Simulation summary

crystal  symmetry  method  result  expt.
BeSiO₃  R-3, no. 148  HSE06  calculated least direct gap 8.31 eV  -
Zn₂SnO₆C  P1, no. 1  r2SCAN+rVV10  calculated least direct gap 1.67 eV  -
Ag₂TiBF₁₁  P-4, no. 81  HSE06  calculated least direct gap 2.78 eV  -
FeP₃N₆  P4₃2₁2, no. 96  r2SCAN+rVV10  calculated least direct gap 1.16 eV  -
Co2SnBr6  I4mm  HSE06  calculated least direct gap 3.04 eV  -
Be₄ZnTe₅  I-4, no. 82  r2SCAN+rVV10  calculated least direct gap 2.87 eV  -
SnTi₂O₄  I4₁/a, no. 88  r2SCAN+U+rVV10  calculated least direct gap 1.67 eV  -
Ti₃SiO₆  P1, no. 1  r2SCAN+U  calculated least direct gap 0.90 eV  -
RhScNiO₅  P2₁/c, no. 14  HSE06  calculated least direct gap 0.83 eV; density 6.03 g/cm³  -
MgZnSnSiAs4  I-4  HSE06  calculated least direct gap 1.63 eV  -
WTi₂O₆  Pmn2₁, no. 31  r2SCAN+U  calculated least direct gap 0.63 eV  -
NbFeCa₂O₆  P2₁/c, no. 14  HSE06  calculated least direct gap 3.59 eV  -
ZrPdCoO₆  Pca2₁, no. 29  r2SCAN+U  calculated least direct gap 0.12 eV  -
CaBiO(PO4)  P-1  HSE06  calculated least direct gap 4.91 eV  -
WYBa₃As₅  P-1, no. 2  HSE06  calculated least direct gap 0.98 eV; density 5.64 g/cm³  -
TiGe₂N₄  P-3m1, no. 164  r2SCAN  calculated least direct gap 1.84 eV  -
VBO4  C2221  HSE06  calculated least direct gap 4.52 eV; density 2.36 g/cm³; energy above competing phases -5 meV/atom  -
MoY₂O₅  P4/m, no. 83  HSE06  calculated least direct gap 1.54 eV  -
WAlCaSr₂N₅  P-1, no. 2  r2SCAN  calculated least direct gap 3.00 eV  -
CaMn3O4  Pmn21  r2SCAN  calculated least direct gap 0.97 eV  -
CuFeS2  I-42d  HSE06  calculated least direct gap 1.71 eV  CuFeS2 (I-42d): smallest direct gap = 0.76 eV (film, spectroscopic ellipsometry)
Ga₃LuO₆  P2₁/c, no. 14  r2SCAN  calculated least direct gap 3.23 eV  -
double perovskite WMgLaNaO₆  P2₁, no. 4  r2SCAN  calculated least direct gap 3.78 eV  -
HgThTe2  Fm-3m  HSE06  calculated least direct gap 0.67 eV  -